Calculated properties

| formula | space group | system | theory | remark | V/N [Å^3/atom] | observed |
|---|---|---|---|---|---|---|
| galena (PbS) | Fm-3m | +0.75% biaxial strain in the (001) plane | MACE-MPA-0 (machine-learned potential) | - | 27.6 | unstrained PbS (Fm-3m): volume = 25.98 Å³/atom (200 K, diffraction) |
| Li2TaNbO6 | Fm-3m, cubic | at 2.5 GPa | r²SCAN | - | 12.0 | - |
| high quartz (silicon(IV) oxide) | - | - | BLYP+D3(BJ) | - | 13.9 | volume = 13.23 Å³/atom (diffraction) |
| Mn3CoAg3O8 | P-1 | - | PBE+U | - | 13.2 | - |
| TaVN2 | P-6 | -1% biaxial strain in the (0001) plane | PBE | - | 10.5 | - |
| Mn2SeTe | P-6m2, hexagonal | (0001)-plane biaxial strain: +0.8% | PBE | - | 21.3 | - |
| EuGa2Al2 | I4/mmm | - | SevenNet-0 (machine-learned potential) | - | 20.4 | - |
| NbWV2O8 | P2/m, monoclinic | uniaxially strained by +1% along [100] | PET-OMat-S (machine-learned potential) | doubtful: it relaxed to a cell whose proportions differ from the given one's by over 8% | 11.6 | - |
| InNbC2 | P3m1, trigonal | P3m1 site ordering, fraction of unlike pairs = 25% | PBEsol | - | 14.9 | - |
| NbCrCN | P3m1, trigonal | (11-20)-plane biaxial strain: +1% | PBEsol | - | 9.6 | - |
| HgSnS3 | R-3, rhombohedral | - | PET-OMat-S+D3(BJ) (machine-learned potential) | - | 22.6 | - |
| ZrTiSi4 | F222, orthorhombic | uniaxially strained by -2.4% along [100] | PBE | - | 15.3 | - |
| Na2Hf3Cl8 | R3m | +3% biaxial strain in the (11-20) plane | MACE-MPA-0 (machine-learned potential) | - | 24.7 | - |
| Cd3ZnSe4 | Cmmm, orthorhombic | - | PBEsol | - | 21.7 | - |
| SrCaZr2O6 | Imm2, orthorhombic | at 10 GPa | LDA | - | 12.4 | - |
| NaVPO5 | C2/c, monoclinic | spin polarization neglected | PBEsol | - | 10.8 | NaVPO5 (P21/c): volume = 11.10 Å³/atom (293 K, diffraction) |
| LuFeO3 | P63cm | -1.6% uniaxial strain along [0001] | PBE | - | 12.0 | unstrained LuFeO3 (Pnma): volume = 10.94 Å³/atom (diffraction) |
| HfTa | P4/mmm, tetragonal | - | SCAN | - | 19.4 | - |
| Li2PbTa2O7 | I4/mmm | - | MACE-MPA-0 (machine-learned potential) | - | 12.5 | - |
| RbYOTe | Pmm2, orthorhombic | - | PET-OMat-S+D3(BJ) (machine-learned potential) | - | 33.0 | - |
| AlB7N6P2 | Pm | at 1.5 GPa | GFN1-xTB (tight binding) | - | 10.5 | - |
| PtNi3Si4 | Pm, monoclinic | - | LDA | - | 12.3 | - |
| Zr2InC MAX phase | P63/mmc | -1.5% biaxial strain in the (0001) plane | PBEsol | - | 17.4 | - |
| Y3Au3Sb4 | I-43d | -1.2% biaxial strain in the (001) plane | PET-MAD-S 1.6 (machine-learned potential) | - | 24.0 | unstrained Y3Au3Sb4 (I-43d): volume = 23.66 Å³/atom (diffraction) |
| RbK5Cl6 | C2/m, monoclinic | (100)-plane biaxial strain: +2.25% | PET-MAD-S 1.6 (machine-learned potential) | - | 32.6 | - |
| SrZr3O6 | R32, rhombohedral | at 5 GPa | PBEsol | - | 12.6 | - |
| CoZrP2 | P4/nmm | +1% uniaxial strain along [001] | PBE | - | 14.5 | - |
| Pb2ZrTiO6 | I4/m | +1.6% biaxial strain in the (001) plane | PBEsol | - | 13.2 | - |
| alpha-Ta5Si3 | I4/mcm | +0.5% biaxial strain in the (110) plane | r²SCAN | - | 15.9 | unstrained Ta5Si3 (I4/mcm): volume = 15.44 Å³/atom (diffraction) |
| ZrSn3Se8 | P-3m1, trigonal | - | LDA | - | 24.5 | - |
| HfTi3Si8 | Amm2, orthorhombic | - | PET-OMAD-S (machine-learned potential) | - | 14.4 | - |
| rutile TiO2 | P42/mnm | -1.5% biaxial strain in the (110) plane | PET-MAD-S 1.6 (machine-learned potential) | - | 10.1 | unstrained TiO2 (P42/mnm): volume = 10.41 Å³/atom (diffraction) |